SrMg₂P₂O₈ (space group R3̄, No. 148), on the lattice of SrMg2As2O8 | DFT-PBEsol (remark: doubtful) | harmonic average of the effective mass of holes over crystal directions: 2.731 m_e
Y₃Au₂Cd₃ (space group P6̄2m, No. 189) | DFT (LDA) (remark: doubtful: it includes the strain energy of another functional's geometry) | ΔE_f: -0.63 eV/atom
Pb2Sn2HgTe5 (space group P1) | DFT-PBEsol | mass per unit volume: 7.946 g cm⁻³ | nearest-neighbor distance averaged over all atoms: 3.094 Å | a-axis length: 6.286 Å | unit cell dimension b: 7.700 Å | lattice parameter c: 7.715 Å | average nearest-neighbor distance at the 6-coordinate Pb site: 3.181 Å
BaCaSn₂O₆ (space group P4/mmm, No. 123) | DFT-r2SCAN (remark: doubtful) | harmonic average of the effective mass of holes over crystal directions: 1.715 m_e
Cu₂InSn (space group Cmmm, No. 65) | DFT-r2SCAN | ΔE_f: 0.22 eV/atom
NbWIr₆ (space group P6̄m2, No. 187) | DFT-PBEsol | mean density of states in a window of roughly ±0.2 eV centred on E_F: 0.448 states/eV per atom
CoZrO₃ (space group R3̄, No. 148) | DFT-r2SCAN | average volume per atom: 11.6 Å³/atom
TaRu₂In (space group Fm3̄m, No. 225), +4.5% shear strain between [110] and [001] | OFR2 (remark: doubtful: the average over energy may be far from the value at the Fermi level itself, and can even change the other way) | mean density of states in a window of roughly ±0.2 eV centred on E_F: 0.131 states/eV per atom
AgHgInTe₃ (space group P1, No. 1), Cm order with 71% unlike pairs | DFT-r2SCAN | average volume per atom: 34.6 Å³/atom
NiAgCu₂ (space group P2/m, No. 10) | EAM (force field) (remark: without LO-TO splitting) | top zone-centre optical mode: 252 cm^-1
Ag₄Mg₅Al (space group P4/mmm, No. 123) | SCAN+rVV10 (remark: doubtful: it relaxed to a cell whose proportions differ from the given one's by over 8%) | mean density of states in a window of roughly ±0.2 eV centred on E_F: 0.282 states/eV per atom
Hf2InSi2 (space group Immm) | SCAN | mean density of states in a window of roughly ±0.2 eV centred on E_F: 0.359 states/eV per atom
ScCr2Si2 (space group I4/mmm) | DFT-PBEsol (remark: not the ground state) | mean density of states in a window of roughly ±0.2 eV centred on E_F: 0.923 states/eV per atom | largest single-site spin moment (m_max): 0.397 μB
CsRbNa₂SeS (space group Pmm2, No. 25) | PET-MAD-S 1.6 (machine-learned potential) | average volume per atom: 30.6 Å³/atom
HfTi₂Cr₂N₅ (space group R3m, No. 160) | SevenNet-l3i5 (machine-learned potential) (remark: without LO-TO splitting) | top zone-centre optical mode: 585 cm^-1
Sc₂O₃ (space group C2/m, No. 12), +3.6% shear strain between [001] and [010] | vdW-DF-cx | calculated E_gap: 3.76 eV; vs lab value: unstrained Sc2O3 (Ia-3): band gap 6.0 eV (approximate)
Hf₄SnS₅Se₅ (space group P3m1, No. 156) | r²SCAN+D3(BJ) | mass per unit volume: 6.413 g cm⁻³ | nearest-neighbor distance averaged over all atoms: 2.599 Å | a-axis length: 3.700 Å | lattice parameter c: 30.30 Å | average nearest-neighbor distance at the 6-coordinate Sn site: 2.629 Å
WRu₅Al₄ (space group P4/mmm, No. 123) | PET-OMat-S (machine-learned potential) | average volume per atom: 13.9 Å³/atom
RuAg₂Cu₃ (space group P3m1, No. 156) | MS-PBEl | mean density of states in a window of roughly ±0.2 eV centred on E_F: 0.553 states/eV per atom | largest single-site spin moment (m_max): 0.819 μB
Ni3Cu3Ga2 (space group Pmmm), +3% biaxial strain in the (010) plane, other dimensions held | DFT-PBEsol | mean density of states in a window of roughly ±0.2 eV centred on E_F: 0.349 states/eV per atom | E(ε) − E(0): 22.97 meV atom⁻¹ | mean in-plane stress σ_∥ (positive = tensile): 10.00 GPa
HfZrTi2Ni4Si4 (space group Cm), +0.8% uniaxial strain along [100] | DFT-PBEsol | mean density of states in a window of roughly ±0.4 eV centred on E_F: 0.699 states/eV per atom | E(ε) − E(0): 0.103 meV atom⁻¹ | tension-positive uniaxial stress: 0.544 GPa
WN (space group P6₃/mmc, No. 194) | DFT (LDA) (remark: doubtful: it includes the strain energy of another functional's geometry) | ΔE_f: -0.47 eV/atom; vs lab value: WN (δ, WC-type, P-6m2): formation enthalpy -24.5 kJ/mol (298 K)
Ca₂PbO₃ (space group P3̄m1, No. 164) | v2-sregTM (remark: doubtful) | CBM effective mass: 1.03 m_e
Hf₂Pt₂S₃Se₅ (space group P3m1, No. 156) | GLLB-SC | calculated E_g^dir: 1.468 eV
ScGaO₃ (space group P6₃/mmc, No. 194) | DFT (LDA) | ΔE_f: -2.78 eV/atom
CrPt6Tl (space group P4/mmm) | WC (remark: doubtful: it includes the strain energy of another functional's geometry) | ΔE_f: -0.14 eV/atom
Hf₃NbSe₈ (space group P6̄m2, No. 187) | r²SCAN+D3(BJ) | mass per unit volume: 7.257 g cm⁻³ | nearest-neighbor distance averaged over all atoms: 2.659 Å | a-axis length: 3.603 Å | lattice parameter c: 25.65 Å | average nearest-neighbor distance at the 6-coordinate Hf site: 2.668 Å
Mg₄MnPd₅ (space group P4/mmm, No. 123) | SevenNet-l3i5 (machine-learned potential) (remark: not the ground state) | C44: 40.74 GPa | Hill-averaged Poisson ratio: 0.391 | v_L (polycrystal): 4.705 km s⁻¹ | transverse sound velocity v_t of the polycrystalline aggregate: 1.992 km s⁻¹ | θ_D^el: 266.2 K
Fe₂Al₃Si (space group Fd3̄m, No. 227) | DFT-HSE06 | average volume per atom: 12.5 Å³/atom
4Hb-TaS₂ | r²SCAN+rVV10 | mean density of states in a window of roughly ±0.4 eV centred on E_F: 0.503 states/eV per atom
C₅H₆N₂O₅ (space group P1̄, No. 2) | rVV10 | average volume per atom: 9.1 Å³/atom; vs lab value: volume 9.51 Å³/atom (298 K, diffraction)
BaCu₄Se₃ (space group Cmcm, No. 63), +1.5% biaxial strain in the (100) plane | SevenNet-0 (machine-learned potential) | E(ε) − E(0): 2.031 meV atom⁻¹ | mean in-plane stress σ_∥ (positive = tensile): 1.064 GPa